First-principles data

At the Tersoff (force field) level, SiO2 (Cc) (-4.5% uniaxial strain along [100]) shows an energy relative to the unstrained cell of 8.837 meV/atom and a uniaxial stress, positive in tension of -3.791 GPa.

According to SevenNet-0 (machine-learned potential), MgGeO2 (Pmn21) (remark: doubtful: it relaxed to a cell whose proportions differ from the given one's by over 8%) has a volume of 17.7 Å³/atom.

At the PBEsol level, orthorhombic Ge<sub>2</sub>NbSi<sub>2</sub>Ti (F222) (-2% uniaxial strain along [010]) shows a density of states within about 0.2 eV of the Fermi level of 0.265 states/eV per atom, an energy relative to the unstrained cell of 6.047 meV/atom and a uniaxial stress, positive in tension of -6.538 GPa.

At the MACE-MPA-0 (machine-learned potential) level, TaNbRu5Pt (Pmm2) (-1% biaxial strain in the (001) plane) shows a volume of 15.0 Å³/atom.

According to PBE, orthorhombic As<sub>3</sub>CoHf<sub>3</sub>Ru<sub>2</sub> (Amm2) (+1.5% biaxial strain in the (001) plane) has a volume of 16.2 Å³/atom.

At the PBE level, hexagonal N<sub>2</sub>NbZr (P-6m2) (+3.6% uniaxial strain along [11-20]) shows a density of states within about 0.2 eV of the Fermi level of 0.434 states/eV per atom, a mean Fermi velocity of 4.123 10⁵ m/s, an energy relative to the unstrained cell of 18.31 meV/atom and a uniaxial stress, positive in tension of 14.01 GPa.

According to PBEsol, rhombohedral CaF<sub>4</sub>Pb (R-3m) (+1% biaxial strain in the (0001) plane) has a strain normal to the (0001) plane of -1.030 %.

According to optB88-vdW, tetragonal Ag<sub>2</sub>S<sub>4</sub>SnZn (I-42m) (+0.75% biaxial strain in the (110) plane) (remark: doubtful: the gap is so narrow that the bands may be crossed or inverted) has a computed band gap of 0.10 eV.

According to GFN1-xTB (tight binding), tetragonal GeSi<sub>6</sub>Sn (P-42m) (at 6 GPa) has a computed band gap of 0.00 eV.

According to PBE, trigonal CNTiW (P-3m1) (-0.75% biaxial strain in the (0001) plane) has a density of states at the Fermi level of 0.711 states/eV per atom.

According to rev-vdW-DF2, monoclinic Cu<sub>2</sub>F<sub>2</sub>O (C2/m) (remark: doubtful) has a lattice constant b of 8.432 Å.

According to r2SCAN, orthorhombic K<sub>2</sub>O<sub>3</sub>Zr (Pnma) has an electron effective mass of 0.54 m_e.

At the GFN1-xTB (tight binding) level, delta-NTi (+0.5% uniaxial strain along [001]) (remark: without LO-TO splitting) shows a highest zone-center phonon of 286 cm-1.

At the PW91 level, beta-HgS (F-43m) shows a shear modulus (Hill average) of 15.41 GPa, a Young's modulus (Hill average) of 41.98 GPa, an elastic constant C11 of 61.45 GPa, an elastic constant C12 of 45.41 GPa, an elastic constant C44 of 23.81 GPa and a Poisson's ratio (Hill average) of 0.362. In experiments on it, the C11 is 81.3 GPa (β, 300 K), the C12 is 62.2 GPa (β, 300 K) and the C44 is 26.4 GPa (cubic).

At the LDA level, monoclinic GaO<sub>3</sub>Sc (C2/m) (+3.38% shear strain between [001] and [010]) (remark: doubtful) shows a hole mass (harmonic mean over directions) of 1.350 m_e.

According to PET-OMat-S (machine-learned potential), cubic C<sub>4</sub>NbZr<sub>3</sub> (Pm-3m) has a volume of 12.6 Å³/atom.

At the LDA level, hexagonal GaN (P6<sub>3</sub>/mmc) (remark: without LO-TO splitting) shows a highest zone-center phonon of 757 cm-1. In experiments on GaN (F-43m), the highest zone-centre phonon is 552 cm⁻¹.

According to PBEsol, hexagonal Mn<sub>3</sub>Sn (P6<sub>3</sub>/mmc) (+1.6% biaxial strain in the (0001) plane) has a largest spin moment on one atom of 1.624 μB, an energy relative to the unstrained cell of 7.132 meV/atom and a mean in-plane stress, positive in tension of 5.066 GPa. When unstrained Mn3Sn (P63/mmc) is measured, the ordered moment is 3 μB (for Mn, by neutron diffraction).

According to PBE, FeNiAs8 (C2/c) has a volume of 19.1 Å³/atom.

At the LDA level, monoclinic AsNbP<sub>2</sub>TaW (Cm) shows a formation energy of -0.75 eV/atom.

At the PBE level, monoclinic Fe<sub>2</sub>LuO<sub>4</sub> (C2/m) (-2% biaxial strain in the (001) plane) shows a largest spin moment on one atom of 3.566 μB, an energy relative to the unstrained cell of 7.594 meV/atom and a mean in-plane stress, positive in tension of -4.112 GPa.

At the AM05 level, tetragonal Ba<sub>2</sub>Sb (I4/mmm) shows a computed band gap of 0.00 eV.

According to PBE, cubic SiSn (Fm-3m) has a volume of 22.6 Å³/atom.

According to PBEsol, orthorhombic O<sub>5</sub>SnW (Pmc2<sub>1</sub>) has a volume of 16.5 Å³/atom.

At the PBEsol level, Zn4Te3S (Cm) shows a computed smallest direct gap of 0.610 eV.

According to PBE, cubic Al<sub>4</sub>As<sub>3</sub>P (P-43m) has a formation energy of -0.52 eV/atom.

At the PBEsol level, a sheet of Bi2ScSbTe6 (remark: doubtful) shows an ionization potential of 5.52 eV.

At the LDA level, orthorhombic Hf<sub>2</sub>NbO<sub>8</sub>Ti (Pmmm) (+2.4% biaxial strain in the (100) plane) (remark: doubtful: the smearing may have much effect on the result) shows a largest spin moment on one atom of 0.000 μB.

According to PBE, orthorhombic NbO<sub>5</sub>W (Amm2) (remark: doubtful) has a density of states within about 0.4 eV of the Fermi level of 0.364 states/eV per atom.

According to HSE06, a 2D form of Br<sub>2</sub>HfN<sub>2</sub>Zr (+6% uniaxial strain in its plane, at right angles to a shortest lattice vector) has a computed smallest direct gap of 3.240 eV.

According to GW (G0W0@PBEsol), rhombohedral AlAsGaP (R3m) has a computed smallest direct gap of 2.051 eV.

At the PET-OMat-S+D3(BJ) (machine-learned potential) level, chalcopyrite InLiS<sub>2</sub> shows a bulk modulus of 42 GPa.